First-principles data

crystal, space group, system, theory, remark, result, lab value
WSSe, No. 6, "neutral selenium vacancy (site 4 of 4), 24-site supercell", HSE06@PBE, -, calculated widest gap near the Fermi level 0.907 eV; calculated gap between filled and empty levels 0.907 eV, "WSSe (P3m1): optical gap = 1.89 eV (film, 1 layer, 4 K, reflectance contrast and photoluminescence)"
SiGe, No. 6, -, optB88-vdW, -, calculated widest gap near the Fermi level 0.326 eV; calculated gap between filled and empty levels 0.326 eV, "Si0.5Ge0.5 (alloy, amorphous): optical gap = 1.45 eV (film, hydrogenated a-Si,Ge:H, about 50 at.% Ge, glow discharge, Tauc plot)"
Ga2AlPAs2, No. 6, -, HSE06@PBE, -, calculated widest gap near the Fermi level 1.881 eV; calculated gap between filled and empty levels 1.881 eV, -
gold bromide AuBr, -, "substitutional tellurium impurity at the bromine site in a sheet, dopant: Te, 25%", AM05, "doubtful: the cells may differ in a second way, such as a distortion that only some of them made, so their differences needn't come from the stated change", calculated widest gap near the Fermi level 1.543 eV; calculated gap between filled and empty levels 0.000 eV, -
cadmium aluminum tin oxide Cd3Al2SnO8, No. 8, "neutral cadmium vacancy (site 2 of 3), 28-site supercell", GGA-PBEsol, -, calculated widest gap near the Fermi level 0.945 eV; calculated gap between filled and empty levels 0.000 eV, -
mercury zinc sulfide HgZnS2, No. 186, "neutral sulfur vacancy (next to 1 Hg and 3 Zn), 32-site supercell", HSE06@PBE, -, calculated widest gap near the Fermi level 1.634 eV; calculated gap between filled and empty levels 1.634 eV, -
indium gallium aluminum nitride InGaAl2N4, No. 6, "substitutional carbon impurity at the nitrogen site (next to 3 Al and 1 Ga), dopant: C, 12.5%", GGA-PBE, doubtful, calculated widest gap near the Fermi level 1.424 eV, -
CaI2, Pnnm, "neutral Ca interstitial, 24-atom cell", HSE, -, calculated widest gap near the Fermi level 4.227 eV; calculated gap between filled and empty levels 0.148 eV, undoped CaI2 (P-3m1): band gap = 6.0 eV